CaCdSn (P-62m): theory against experiment

Lattice constant c
- calculated, DFT-LDA: 4.565 Å
- calculated, DFT (PBEsol): 4.623 Å
- measured: 4.7 Å
- measured: 4.7 Å (single crystal, powder XRD)

Lattice constant a
- calculated, DFT-LDA: 7.452 Å
- calculated, DFT (PBEsol): 7.556 Å
- measured: 7.627 Å (single crystal, powder XRD)